Calculated properties

We ran hybrid DFT (HSE06) on In2AsP [I-42d] and found that its calculated minimum direct band gap is 0.91 eV.
When a (10-13) slab of Zr6SiB11 [P-62m, #189] is calculated with DFT (r2SCAN), the surface energy per unit area is 3.0 J/m2.
We ran DFT (r2SCAN) on Ba2Au3Ga5 [Ibam] and found that its shear modulus is 27 GPa and its Young's modulus of elasticity is 72 GPa.
When Ge4MoReN8 [Pmma] is calculated with DFT (r2SCAN), the D_calc is 7.07 g/cm^3, the E_hull (compound itself excluded from the hull) is 17 meV atom⁻¹, the cohesive energy per atom is 4.98 eV per atom and the Fermi-level density of states is 0.09 per eV per atom.
When Sc2RhN [P4mm] is calculated with DFT (PBEsol), the bulk modulus B is 171 GPa.
We ran r2SCAN with independent particles and HSE06's gap, at 589 nm on orthorhombic InS and found that its double refraction at 589 nm (if that is longer than the direct-gap wavelength) is 0.558 and its refractive index at 589 nm (for photon energies below the direct gap) is 3.26.
Experiment gives MgCN2 (R-3m) a formation enthalpy of -60.3 kcal/mol, or -0.654 eV/atom (298 K). We ran hybrid DFT (HSE06) on MgCN2 [R-3m, #166] and found that its E_f is -0.6 eV per atom.
We ran DFT (r2SCAN) on InHf3B4 [P-6m2, #187] and found that its E_f is -0.9 eV per atom.
We ran hybrid DFT (HSE06) on ZnSnN2 [P-4m2] and found that its calculated minimum direct band gap is 1.11 eV and its calculated band gap with SOC is 1.11 eV.
When CsRbHfO3 [C2/c] is calculated with DD-r2SCANH with spin-orbit coupling, the DD-r²SCANH Eg(min. direct) − Eg(fundamental) is 0.00 eV.
We ran r2SCAN+U, at 300 K with vibrations on TiPtO4 [Cmmm, #65] and found that its vibrationally corrected r²SCAN+U equilibrium volume at 300 K is 10.78 Å^3/atom.
We ran DFT (r2SCAN) on Os2TiAl [P4/mmm] and found that its D_calc is 13.47 g/cm^3, its E_hull (compound itself excluded from the hull) is 15 meV atom⁻¹, its cohesive energy per atom is 6.78 eV per atom and its Fermi-level density of states is 0.67 per eV per atom.
We ran hybrid DFT (HSE06) on CdGe2Se [Pmn21, #31] and found that its calculated minimum direct band gap is 0.73 eV, its D_calc is 5.40 g/cm^3 and its E_hull (compound itself excluded from the hull) is 121 meV atom⁻¹.
We ran hybrid DFT (HSE06) on BaMn2OTe2 [Imm2] and found that its calculated minimum direct band gap is 2.61 eV.
When Cu2LiS2 [I-42d, #122] is calculated with DFT (r2SCAN), the E_f is -0.6 eV per atom.
We ran r2SCAN+U on V4Ta2O9 [P-3c1, #165] and found that its D_calc is 7.03 g/cm^3 and its E_hull (compound itself excluded from the hull) is -9 meV atom⁻¹.
In experiments on Cs5SiAs3 (Pnma), the volume is 38.42 Å³/atom (diffraction). We ran DFT (r2SCAN) on Cs5SiAs3 [P-62m, #189] and found that its cell volume per atom is 48 Å^3/atom.
When AlZnON [R3m, #160] is calculated with DD-r2SCANH with spin-orbit coupling, the calculated VBM–CBM gap is 4.6 eV.
We ran HSE06, with r2SCAN's spin-orbit correction on cubic HfO2 [Fm-3m, #225] (wavelength: 213, thickness: 1200, diameter: 40, bias: 3, gap: HSE06, bands: semilocal) and found that its calculated absorber energy bandgap (Eg) in the photodiode is 5.41 eV.
When AlInCs2Se4 [C2/c, #15] is calculated with DFT (r2SCAN), the calculated VBM–CBM gap is 2.4 eV.
We ran DFT (r2SCAN) on ilmenite TiMgO3 and found that its net spin moment is 0.0 μB per atom.
We ran r2SCAN+U on HfMgCu2O4 [Pnnm, #58] and found that its E_f is -2.4 eV per atom.
We ran DFT (r2SCAN) on Ca5MgZn8O2N8 [R-3m] and found that its calculated minimum direct band gap is 1.30 eV.
When the (11-26) surface of CdI [R3m] is calculated with r2SCAN+rVV10, the surface energy per unit area is 0.3 J/m2.
We ran DFT (r2SCAN) on SrLa4Ti4O15 [P-3c1] and found that its cell volume per atom is 12 Å^3/atom.
Experimentally, V2CdO6 (C2/m) has a volume of 12.01 Å³/atom (diffraction). When V2CdO6 [C2/m, #12] is calculated with r2SCAN+U, the cell volume per atom is 14 Å^3/atom.
When AuCuAgY3Te6 [P3, #143] (temperature: 900, bands: hse06, carriers: holes, doping: 19) is calculated with strained cells' levels (r2SCAN, without spin-orbit coupling), the deformation potential constant for holes is 1.9 eV.
When WTiO5 [P21/c, #14] is calculated with DFT (r2SCAN), the net spin moment is 0.0 μB per atom.
We ran DFT (r2SCAN) on a (101) slab of Pb2GeTa4O13 [P21, #4] and found that its ionization potential (IP) is 6.1 eV.
We ran an independent-particle absorption spectrum (r2SCAN, shifted to G0W0's gap) on AlSbO4 [I41md, #109] and found that its calculated optical absorption edge minus bandgap is 0.73 eV, its birefringence Δn at 589 nm is 0.081 and its optical constant n at 589 nm is 1.83.
When HfSc2S4 [C2/m, #12] is calculated with DFT (r2SCAN), the ratio of the two largest principal plasma energies (smaller/larger) is 0.99, the fraction of incident solar radiation absorbed by a flat surface is 54 %, the luminous transmittance in daylight (200 nm film) is 5 %, the localized surface plasmon resonance quality factor −ε1/ε2 at 555 nm is 0.00, the reflectance R at λ = 555 nm is 15 % and the polarization-dependent reflectance difference (555 nm) is 17 points.
When Sn3Ba2O8 [C2/m, #12] is calculated with hybrid DFT (HSE06), the calculated minimum direct band gap is 4.40 eV.